Computed values

Formula, Symmetry, System, Method, Remark, Result, measured
"Si: silicon with 1 B and 1 P added, and 4 Si removed, structure 3b3748", -, -, our DFT code (PBEsol), -, energy from the start -0.31 eV, -
orthorhombic K2PtS2, "Immm, orthorhombic", -, r2SCAN, -, formation energy -1.12 eV/atom, -
cation-first AlGaAs2/GaAs interface with GaAs under −0.7% strain, -, -, VASP (LAK), positive if it keeps its carrier in the second material, valence band offset 0.316 eV; conduction band offset 0.0374 eV, -
tetragonal Li4O4S2, "P-42m, tetragonal", -, LDA, -, density 2.13 g/cm³, -
inverse perovskite InNSc3, -, -, PBE, -, volume 17.9 Å³/atom, volume = 17.60 Å³/atom (diffraction)
trigonal Ca2Cl6Se3Sr4, "P31m, trigonal", -, r2SCAN+rVV10, -, hole self-trapping energy 0.41 eV; depth of the self-trapped hole's level 1.42 eV; hole hopping barrier 0.16 eV, -
(111) cubic KPt2 surface, "Fd-3m, cubic", a different cut, PBE, -, surface energy 0.76 J/m2, -
tetragonal AuHf2, "I4/mmm, tetragonal", -, r2SCAN+rVV10, -, volume 20.1 Å³/atom, volume = 20.19 Å³/atom (diffraction)
rhombohedral B2HgO6Pb, "R-3, rhombohedral", -, r2SCAN+rVV10, -, electron effective mass 0.38 m_e, -
cubic Ag2Br4Mg, "Fd-3m, cubic", -, r2SCAN+rVV10, -, volume 27.1 Å³/atom, -
tetragonal Be2O4Si, "I-4, tetragonal", -, r2SCAN, -, density 3.07 g/cm³; energy above competing phases 109 meV/atom; cohesive energy 6.28 eV/atom, "Be2O4Si (phenakite, R-3): density = 2.99 g/cm³ (mineral specific gravity)"
alpha-ClNZr, -, -, r2SCAN+D4, -, calculated band gap 2.24 eV, ClNZr (R-3m): band gap = 3.0 eV